demicheleite-(Cl) (BiSCl); DFT (PBE) (remark: it relaxed far from the starting structure); lattice constant a 7.685 Å; lattice constant b 3.991 Å; lattice constant c 11.722 Å; vs measured: a = 7.751, b = 3.995, c = 9.992 Å (diffraction, on the paper's own axes)
CdSb-type ZnSb; vdW-DF2; energy of formation -0.09 eV/atom; vs measured: formation enthalpy -3.5 kcal/mol, or -0.0759 eV/atom (298 K)
KF in Fm-3m; RPBE (remark: of the electrons alone, at long wavelengths); refractive index 1.37; birefringence 0.000; vs measured: refractive index 1.355 (long-wavelength limit, n infinity)
1T-PtS2; DFT (r2SCAN) (remark: without LO-TO splitting); top optical phonon 340 cm-1; vs measured: PtS2 (P-3m1): highest zone-centre phonon 343 cm⁻¹ (film, Raman)
Cu3CdTi4O12 in Im-3; revPBE+D3; lattice constant a 7.402 Å; vs measured: a = 7.39 Å (diffraction)
cubic SrTiO3 in Pm-3m; DFT-LDA; energy of formation -3.54 eV/atom; vs measured: formation enthalpy -3.46 eV/atom
Na2Ti3O7 in P21/m; r2SCANh; energy of formation -3.05 eV/atom; vs measured: formation enthalpy -3481.9 kJ/mol, or -3.0073 eV/atom (monoclinic, 298 K)
zinc-blende MnS; PBEsol+U, on the crystal relaxed again in that, with a U of 3.9 eV on Mn; highest phonon at Γ with LO-TO splitting 343 cm⁻¹; LO phonon at Γ 343 cm⁻¹
BaLa2In2Se7 in #55, geometry from r2SCAN plus rVV10 nonlocal correlation; r2SCANh; calculated least direct gap 1.68 eV
crednerite (CuMnO2); r2SCAN+D3; lattice constant a 5.546 Å; lattice constant b 2.863 Å; lattice constant c 5.864 Å; cell angle β 103.72 degrees; vs measured: a = 5.592, b = 2.883, c = 5.892 Å (on the paper's own axes)
NaCeP2Se6 in P21/c; hybrid DFT (HSE06); energy of formation -0.93 eV/atom
rock-salt BaO; r2SCAN+rVV10; static permittivity 51.1; vs measured: static permittivity 34 (rocksalt)
LiNO3 in #167; LAK; volume 9.4 Å³/atom
alpha-quartz-type GaAsO4 in #152; r2SCAN+D4; volume 13.4 Å³/atom; vs measured: volume 13.61 Å³/atom (173 K, diffraction)
Mn3O4 in I41/amd; BLYP (remark: the highest of several in any direction); LO phonon at Γ 608 cm⁻¹
filled skutterudite CeFe4P12 in #204; DFT (PBE); spin moment of Ce 0.00 μB